Simulation summary

formula	space group	system	functional	result	experiment
GaInO3 (11-20) surface	R3c, rhombohedral	thickness t = 7.9 Å	GGA-PBEsol	electron affinity χ 5.54 eV	-
1T-HfSe2	P-3m1	sheet, 3 layers	LDA	calculated smallest valence-to-conduction band gap at the same k-point 1.233 eV	bulk HfSe2 (1T, P-3m1): smallest direct gap 2.02 eV (reflectivity)